First-principles data

When a Br$_{O}$ center (site 1 of 3) in beta-Y$_{2}$Si$_{2}$O$_{7}$ (1 out of 21) is calculated with HSE06 hybrid DFT, the calculated largest eigenvalue gap in the neighborhood of the Fermi level is 4.683 eV, the calculated HOMO-LUMO energy gap ΔE$_{HL}$ is 0.781 eV, the net spin magnetic moment per cell is 1 Bohr magnetons and the max. atomic spin moment m$_{s}$ is 0.062 Bohr magnetons.

When a Fe$_{Si}$ center in Mg$_{2}$SiO$_{4}$ (No. 164) (1 out of 6) is calculated with HSE06 hybrid DFT (remark: doubtful), the calculated largest eigenvalue gap in the neighborhood of the Fermi level is 2.294 eV. Experiment gives undoped Mg2SiO4 (forsterite, Pnma) a band gap of 7.8 eV.

When a Se$_{As}$ center in Na$_{3}$AlAs$_{2}$ (No. 72) (1 out of 16) is calculated with DFT-LDA, the calculated largest eigenvalue gap in the neighborhood of the Fermi level is 0.655 eV and the calculated HOMO-LUMO energy gap ΔE$_{HL}$ is 0.000 eV.

When a Cu$_{Mg}$ center in MgCdZn$_{2}$Se$_{4}$ (No. 121) (1 out of 5) is calculated with HSE06 hybrid DFT, the calculated largest eigenvalue gap in the neighborhood of the Fermi level is 1.445 eV, the calculated HOMO-LUMO energy gap ΔE$_{HL}$ is 0.559 eV, the net spin magnetic moment per cell is 1 Bohr magnetons and the max. atomic spin moment m$_{s}$ is 0.440 Bohr magnetons.

When a Hg$_{Cd}$ center in CdZn$_{3}$STe$_{3}$ (No. 6) (1 out of 4) is calculated with DSH, the calculated largest eigenvalue gap in the neighborhood of the Fermi level is 1.904 eV and the calculated HOMO-LUMO energy gap ΔE$_{HL}$ is 1.904 eV.

We ran RS-DDH on C substituting for O (4-fold site) in tetragonal SrTiO3 (I4/mcm) (1 in 24) and found that its calculated largest eigenvalue gap in the neighborhood of the Fermi level is 2.482 eV, its calculated HOMO-LUMO energy gap ΔE$_{HL}$ is 2.482 eV, its net spin magnetic moment per cell is 2 Bohr magnetons and its max. atomic spin moment m$_{s}$ is 1.069 Bohr magnetons. Measurements on SrTiO3 (perovskite, I4/mcm) find a band gap of 3.25 eV (single crystal, 8 K, time-gated photoluminescence).

When B6P5Sb (Cm) is calculated with DFT (PBEsol), the calculated largest eigenvalue gap in the neighborhood of the Fermi level is 0.421 eV and the calculated HOMO-LUMO energy gap ΔE$_{HL}$ is 0.421 eV.

When a neutral Cd$_{Te}$ center (site 1 of 3) in MgCdSTe (No. 156) (calculated in a cell of 36 atoms) is calculated with HSE06 hybrid DFT, the calculated largest eigenvalue gap in the neighborhood of the Fermi level is 0.709 eV and the calculated HOMO-LUMO energy gap ΔE$_{HL}$ is 0.553 eV.